According to DFT-PBE, AlBiSc₂O₆ (Cm) (remark: doubtful: it includes the strain energy of another functional's geometry) has a formation energy of -2.69 eV/atom. At the DFT-PBE level, Co₆VNb (R3m) shows a theoretical gap between filled and empty bands at the mesh's k-points, which can be wider than the band gap (0 if under 0.1 eV) of 0.00 eV. According to EAM (force field), TiTa2Al9 (Fmmm) (+1% biaxial strain in the (001) plane) (remark: without LO-TO splitting) has a highest zone-center phonon frequency of 303 cm-1. At the PW91 level, AgK₅Te₃ (P6̄2m) shows a formation energy of -0.82 eV/atom. In the lab, ZrPbO3 (Pbam) shows a volume of 14.25 Å³/atom (300 K, diffraction). At the MACE-MPA-0 (machine-learned potential) level, ZrPbO₃ (I4/m) shows a volume of 18.2 Å³/atom. At the DFT (LDA) level, Si₂CGe (P3m1) shows a lattice constant a of 3.421 Å, a lattice constant c of 11.72 Å, a density of 3.936 g/cm³, a mean distance to the nearest neighbour of 2.047 Å, a shortest distance from C to its first shell of neighbours of 1.888 Å and a longest distance from C to its first shell of neighbours of 2.046 Å. At the DFT-PBEsol level, MnW₂Si (Fm3̄m) (remark: not the ground state) shows a density of 13.74 g/cm³, a mean distance to the nearest neighbour of 2.606 Å, a lattice constant a of 6.018 Å and a mean distance from the W site to its 8 nearest neighbours of 2.606 Å. At the DFT-PBE level, VHfO₄ (P4̄2₁m) (-1% isotropic strain within the (001) plane) shows a theoretical band gap of 0.00 eV. According to revPBE, Au4NBr (P-43m) (remark: without LO-TO splitting) has a highest zone-center phonon frequency of 607 cm-1. At the DFT-PBEsol level, Au₄Pd (C2/m) (-3% isotropic strain within the (010) plane) shows a longest distance from Pd to its first shell of neighbours of 3.065 Å and a strain normal to the (010) plane of 5.495 %. At the TASK level, HgMg₂SeTe₂ (I4̄m2) shows a theoretical smallest direct gap of 2.007 eV. At the DFT-HSE06 level, a sheet of Sc2SeTe2 (remark: doubtful) shows an electron affinity of 4.41 eV. At the DFT-PBE level, TiRh2CuAl8 (Cmmm) (+1.5% uniaxial strain along [001]) shows a density of states within about 0.4 eV of the Fermi level of 0.389 states/eV per atom, an energy relative to the unstrained cell of 2.167 meV/atom and a uniaxial stress, positive in tension of 2.716 GPa. According to GLLB-SC, AlPO₄ (I4̄) (-0.75% isotropic strain within the (001) plane) (remark: doubtful) has a hole mass (harmonic mean over directions) of 5.671 m_e. According to HSE06@PBE, Zn₂As₃I (C2/c) (ε_[010] = -0.75%, uniaxial) has a theoretical band gap of 1.62 eV. In the lab, unstrained V2Zn2O7 (C2/m) shows a volume of 12.71 Å³/atom (diffraction). According to MACE-MPA-0+D3(BJ) (machine-learned potential), beta-V₂Zn₂O₇ (C2/m) (ε_[100] = -3.6%, uniaxial) has a volume of 12.4 Å³/atom. According to PW91, SiGe (Imm2) (+1.6% uniaxial strain along [100], other dimensions held) has a theoretical smallest direct gap of 0.391 eV. According to DFT-r2SCAN, Zn₇CuO₈ (Amm2) has a volume of 11.7 Å³/atom. According to DFT (LDA), TiHfMn₂O₆ (R3) has a net magnetic moment of 0.00 μB/atom. As measured, HfSiO4 (hafnon (zircon structure), I41/amd) has a formation enthalpy of -2050.6 kJ/mol (298 K, drop solution calorimetry). According to DFT-PBE, HfSiO4 (P-4m2) (remark: doubtful: it includes the strain energy of another functional's geometry) has a formation energy of -2.50 eV/atom. At the DFT-PBE level, elpasolite Cs2LiLaCl6 (Fm-3m) shows a theoretical band gap of 4.58 eV. According to PBE+D3(BJ), MoSSe (P6̄m2) has a theoretical smallest direct gap of 0.881 eV. According to DFT-PBEsol, SnHfSr₂O₆ (I4/m) (with the lattice vectors of Sr₂TiSnO₆) has a theoretical band gap of 4.89 eV. According to PBE0@PBE, MgSnO₂ (P2₁/m) (-1.5% isotropic strain within the (001) plane) has a theoretical band gap of 3.18 eV.